When 15R-ZnS (space group R3m) (+1.5% uniaxial strain along [0001]) is calculated with r²SCAN, the calculated smallest direct gap is 2.678 eV. Experiment gives unstrained ZnS (zincblende, F-43m) a band gap of 3.66 eV (300 K, direct).
When cubic MoF6 (space group Im-3m, #229) (P = 6 GPa) is calculated with r²SCAN+D3(BJ), the calculated smallest direct gap is 4.648 eV.
When V4CrSe4 (space group I4/m) (on the lattice of V4CrTe4) is calculated with BLYP, the calculated smallest direct gap is 0.421 eV.
When corundum-type In2O3 (space group R-3c) (+2.25% shear strain between [1-100] and [11-20]) is calculated with HSE, the calculated smallest direct gap is 2.737 eV, the energy relative to the unstrained cell is 1.479 meV/atom and the shear stress is 1.643 GPa. Experiment gives unstrained In2O3 (Ia-3) a band gap of 2.6 eV.
We ran PBEsol0 on Pb3Sn2CdS6 (space group C2/m) and found that its calculated smallest direct gap is 0.979 eV.
When rhombohedral ZnHgMg3S5 (space group R3m, #160) (using the Cd3HgZnS5 cell parameters) is calculated with GW (G0W0 from r²SCAN), the calculated smallest direct gap is 2.215 eV.
We ran GW (G0W0 from PBEsol) on rhombohedral Tl3AsSe3 (space group R3m, #160) and found that its calculated smallest direct gap is 0.700 eV. Experimentally, it has a band gap of 1.3 eV.
When tetragonal TaZnAgO4 (space group I-4, #82) is calculated with DFT-LDA, the calculated smallest direct gap is 2.287 eV.
When Mg2Ge5ZnO8 (space group P4mm) (at 2 GPa) is calculated with B3LYP, the calculated smallest direct gap is 2.441 eV and the median energy of the optical transitions is 7.454 eV.
We ran CAM-B3LYP on hexagonal Al4SiC4 (space group P63mc, #186) (-3% equibiaxial strain in (0001), other strain components zero) and found that its calculated smallest direct gap is 5.947 eV. Experimentally, unstrained Al4SiC4 (hexagonal wurtzite-type Al4SiC4, P63mc) has a smallest direct gap of 3.2 eV (phase modulated spectroscopic ellipsometry).
When antifluorite Rb2O (space group Fm-3m, #225) (P = 1.5 GPa) is calculated with evGW@r²SCAN, the calculated smallest direct gap is 4.530 eV.
When Sn3SiO8 (space group C222) is calculated with r²SCAN, the calculated smallest direct gap is 2.432 eV.
When monoclinic Bi2MgO4 (space group C2/m, #12) (P = 1.5 GPa) is calculated with r²SCAN, the calculated smallest direct gap is 2.559 eV.
We ran GW (G0W0 from HSE06) on rhombohedral SnCdNa2Cl6 (space group R3, #146) and found that its calculated smallest direct gap is 5.283 eV.
When monoclinic Zr3Hf3Y4O18 (space group Cm, #8) (P = 7.5 GPa) is calculated with GW (G0W0 from r²SCAN), the calculated smallest direct gap is 4.454 eV.
When Na2SO4 (space group Cmcm) is calculated with HSE06@PBE, the calculated smallest direct gap is 7.219 eV.
When trigonal Ag3LaSb2 (space group P-3m1, #164) (under +1.12% shear between [1-100] and [11-20]) is calculated with SCAN0, the calculated smallest direct gap is 1.664 eV.
When monoclinic Te2O2SeS (space group Pm, #6) (ε_biax = -1% in the (001) plane) is calculated with HSE06+D3, the calculated smallest direct gap is 2.545 eV and the median energy of the optical transitions is 5.263 eV.
When bismuthinite (Bi2S3) (space group Pnma, #62) is calculated with PBE0, the calculated smallest direct gap is 2.735 eV. When Bi2S3 (Pnma) is measured, the smallest direct gap is 1.7 eV (electrodeposited film).
We ran DFT-LDA on rhombohedral CrLaS3 (space group R-3, #148) and found that its calculated smallest direct gap is 0.440 eV.
We ran PBE0@PBE on SnMg2F6 (space group P-62m) (+0.5% uniaxial strain along [0001]) and found that its calculated smallest direct gap is 6.218 eV.
When monoclinic SnCdCs2TeSe3 (space group Cm, #8) is calculated with HSE, the calculated smallest direct gap is 2.507 eV and the hole mass (harmonic mean over directions) is 0.658 m_e.
We ran GW (G0W0 from PBE) on wurtzite ZnO (space group P63mc) and found that its calculated smallest direct gap is 1.892 eV. When it is measured, the band gap is 3.2 eV (bulk).
We ran TASK on SrO (space group P63/mmc) and found that its calculated smallest direct gap is 4.967 eV. Experimentally, SrO (phase not stated) has a smallest direct gap of 5.79 eV (2 K, at X).